First-principles data

Calculations on ordered ZnS0.5Se0.5 (space group P3m1) (+1% equibiaxial strain in (0001)) with DFT (PBE) yield a relative change in the (0001) interplanar spacing of -0.557 %.
Calculations on BaSrZr2O6 (space group Amm2) with DFT (PBE) yield a directionally averaged hole effective mass (harmonic mean) of 1.311 m_e.
With PET-OMAD-S (machine-learned potential), we obtain for TiTaSi4 (space group P21/m) (-1% equibiaxial strain in (001)) an E_strain of 2.064 meV/atom and an average in-plane normal stress (+ tensile, − compressive) of -2.350 GPa.
Calculations on NaCuB2Te4 (space group I422) with PBE+D3(BJ) (remark: doubtful: it includes the strain energy of another functional's geometry) yield a formation energy from the elements of 0.19 eV/atom.
With PET-OMAD-S+D3(BJ) (machine-learned potential), we obtain for SiSe2 (space group Ibam) (uniaxial strain ε = -1.2% along [001]) an E_strain of 1.163 meV/atom and a uniaxial stress (+ tensile, − compressive) of -1.081 GPa.
With r2SCAN meta-GGA, we obtain for Ta2W3CN4 (space group P-6m2) (-2% equibiaxial strain in (11-20)) a density of states within about 0.2 eV of the Fermi energy of 0.381 states/eV per atom and an average in-plane normal stress (+ tensile, − compressive) of -16.25 GPa.
Calculations on zinc blende GaAs (space group F-43m) with GFN1-xTB (tight binding) yield a volume of 24.1 A^3/atom. Measurements on it find a volume of 22.59 Å³/atom (diffraction).
Calculations on HfV2Nb2N5 (space group I4mm) with SevenNet-l3i5 (machine-learned potential) yield a K_0 of 287 GPa.
Calculations on ordered In0.5Ga0.25Al0.25Sb (space group P3m1) (-2.4% equibiaxial strain in (0001)) with DFT (PBEsol) (remark: without LO-TO splitting) yield a maximum zone-center phonon frequency (no LO-TO splitting) of 315 cm-1.
With DFT-LDA, we obtain for wurtzite InAs (space group P63mc) (remark: without LO-TO splitting) a maximum zone-center phonon frequency (no LO-TO splitting) of 220 cm-1. When InAs (P63mc) is measured, the highest zone-centre phonon is 217.2 cm⁻¹ (nanostructure, 78 K, Raman scattering).
Calculations on CuMnMo2O8 (space group P-1) with r2SCAN meta-GGA yield a net magnetization of 0.33 μB per atom.
Calculations on tetragonal CaCl2 (pressurized to 6 GPa) with r2SCAN meta-GGA yield a directionally averaged hole effective mass (harmonic mean) of 1.821 m_e.